First-principles data

Crystal	Symmetry	Case	Theory	Remark	Result	expt.
CuN₂O₆	I4₁/a, #88	-	r2SCAN+U+rVV10	-	bulk elastic modulus 24 GPa	-
TaTi₂₄N₂₆	P3m1, #156	-	r2SCAN	-	volume 9.5 A^3/atom	-
TaSiAs	Pnma, #62	(1 0 2) slab	r2SCAN	-	surface formation energy 1.78 J/m²	-
PbSc2O4	Pnma	-	r2SCAN	-	D_calc 6.70 g/cm^3; energy relative to competing phases 81 meV atom⁻¹; cohesive energy 6.21 eV per atom	-
Al₁₆Zn₈Li₁₆Se₃₉	P1, #1	neutral Zn vacancy defect, in the zinc-rich limit	r2SCAN+rVV10	-	formation energy 0.20 eV	-
ZrGe	Cmcm, #63	-	r2SCAN	-	D_calc 7.25 g/cm^3; energy relative to competing phases 12 meV atom⁻¹; cohesive energy 5.64 eV per atom; density of states at the Fermi level 0.30 per eV per atom	-
Nb₄LuO₈	P6̄m2, #187	He interstitial	r2SCAN	in a cell of 13 atoms	interstitial helium binding energy -0.39 eV; relaxation volume of one He interstitial 2.4 Å³	-
Tm2Ru2Sn	C2/c	-	r2SCAN	-	D_calc 10.55 g/cm^3; energy relative to competing phases 14 meV atom⁻¹; density of states at the Fermi level 0.25 per eV per atom	-
Mo₂PtN₃	P6̄m2, #187	-	r2SCAN	-	magnetic moment per atom 0.00 μB per atom	-
Pd₃Cs	R3̄, #148	-	r2SCAN	-	formation energy per atom 0.24 eV per atom	-
CrAlNiO₄	Imma, #74	-	r2SCAN+U	-	shear modulus μ 86 GPa; elastic modulus 224 GPa	-
SiTe₂	I4₁/a, #88	-	r2SCAN+rVV10	-	bulk elastic modulus 7 GPa	-
Hf₂ThO₆	C2/c, #15	(3 1 1̄) slab	band alignment (HSE06, as a correction to r2SCAN)	about 0.9 eV less on a face of like energy	HSE06 valence band offset (hole barrier) from GaN 1.42 eV; HSE06 limiting barrier height from GaN at the most stable surface 1.42 eV	-
TaCsN₂	I4̄2d, #122	-	HSE06	-	calculated lowest direct bandgap 3.32 eV	TaCsN2 (Fd-3m): band gap 2.2 eV (powder, diffuse reflectance)
Si₃₉BC₃₉As	P1, #1	-	r2SCAN	-	clamped-ion permittivity ε∞ computed with the r2SCAN functional 6.81	-
Mg₇TeI₁₂	R3̄, #148	-	r2SCAN+rVV10	-	volume 33.5 A^3/atom	-
AlScSr₃N₄	Pnna, #52	-	r2SCAN+rVV10	-	magnetic moment per atom 0.00 μB per atom	-
Ti₂Si	Immm, #71	-	r2SCAN	-	magnetic moment per atom 0.00 μB per atom	-
CuGaI4	I-4	-	r2SCAN	-	volume 37.9 A^3/atom	volume 35.91 Å³/atom (diffraction)
Be₄PoSe₃	I4̄2m, #121	H interstitial	the study of a defect (r2SCAN+rVV10, against HSE06's band edges)	-	energy of formation of the defect with the Fermi energy at the gap centre, in the growth limit that favours it 1.90 eV	-
1:2 ordered perovskite Ta₂ZnBa₃O₉	-	neutral O vacancy defect, in the oxygen-rich limit	r2SCAN	-	formation energy 6.09 eV	-
CsCl-type RhY	-	(1 1 0) slab	r2SCAN	on (110), next to Rh and Y	kinetic barrier to dissociative adsorption of N₂ gas with the r2SCAN meta-GGA 0.50 eV; dissociation barrier of adsorbed N₂ (r2SCAN) 1.04 eV; ETS for N₂ dissociation in r2SCAN 0.50 eV; r²SCAN co-adsorption energy of adjacent N₂ fragments -0.94 eV	-
Mo₃Ca₂O₈	R3m, #160	-	HSE06 (on a learned potential's structures, which DFT didn't relax again where its forces were small, with any size correction from that potential's own relaxations, and in HSE06's lattice)	-	HSE06 migration barrier of interstitial Cu along the lowest-energy path 2.32 eV	-
Th₅La₄Pb₄O₂₀	Cmcm, #63	face: (4 4 1)	r2SCAN	-	{441} Wulff area fraction 42 %	-